Computed values

With HSE06, we obtain for TiSi2-type RuAl2 a calculated max. energy gap near EF of 0.610 eV and a calculated gap between the highest occupied and lowest unoccupied levels of 0.610 eV. As measured, it has a band gap of 0.3 eV (polycrystal, 95% dense, Arrhenius fit of resistivity above 500 K).